Simulation summary

Crystal; Symmetry; Case; Functional; Remark; Result; measured
V₃WSi₂C₂; P3m1; -; AM05+SOC; doubtful: it includes the strain energy of another functional's geometry; E_form -0.5 eV per atom; -
P2O2Te; I4/mmm; -; r²SCAN+D3(BJ)-ATM; -; E_form -0.1 eV per atom; -
LuSBr; Pmmn; lattice fixed to that of TbSBr; HSE; -; calculated minimum direct energy gap 4.015 eV; -
SrMg2N2; P-3m1; -; r²SCAN; -; "unit-cell parameter a 3.610 Å; unit cell dimension c 6.348 Å; density ρ 3.806 g/cc; mean NN distance 2.276 Å; shortest N–neighbor distance in the first coordination shell 2.159 Å; longest center-to-vertex distance in the N coordination polyhedron 2.216 Å"; a = 3.622, c = 6.359 Å
ScPd₂ZnGa₂; P3̄m1; -; GGA-PBEsol; -; E_form -0.6 eV per atom; -
YScCdAg; F4̄3m; -; PET-OMat-S (machine-learned potential); -; cell volume per atom 23 Å³ per atom; -
Mo6Ge2P; P-62m; on the lattice of V6Ge2P; HSE; -; calculated energy gap 0.0 eV; -
TiAu₂Sn; P4/mmm; -; PBEsol+DMFT; -; "maximum long-time d-shell magnetic moment in the paramagnetic phase 0.341 μB; largest equal-time local magnetic moment of any d shell 1.714 μB; quasiparticle mass renormalization 1.271"; -
SrAlZn₂Si₂; P3̄m1; -; HSE; -; calculated energy gap 0.0 eV; -
CaMgSe₂; P4/mmm; -; vdW-DF-C09; -; lowest zone-center optical phonon frequency (negative if imaginary) 71.33 1/cm; -
ordered Mg₀.₅Cd₀.₅S; P1; -; PET-MAD-S 1.6 (machine-learned potential); -; E_form -1.2 eV per atom; -
SZO; Imma; -; LDA; -; calculated minimum direct energy gap 3.630 eV; -
ordered CsK₀.₅Rb₀.₅AgSb; Pm; -; HSE; -; "maximum zone-centre phonon frequency ω_max of the modelled cell 183.9 1/cm; energy of mixing ΔE_mix (reference states: CsRbAgSb and CsKAgSb, both in space group Ama2) -0.066 meV/atom"; -
GaAl₄P₂N₃; C2; -; r²SCAN; -; E_form -0.9 eV per atom; -
Ti₂MoAu; P4/mmm; -; HSE; -; "D(E) averaged from about 0.2 eV below to about 0.2 eV above EF 0.618 states/eV per atom; mean Fermi speed 4.007 10⁵ m/s; elastic tensor component C11 280.2 GPa; elastic tensor component C12 132.1 GPa; elastic tensor component C13 119.0 GPa; elastic tensor component C33 241.5 GPa"; -
RhPt₃B₄; C222; -; PET-OMat-S (machine-learned potential); doubtful: the cell is unstable against strain in DFT; B0 180 GPa; -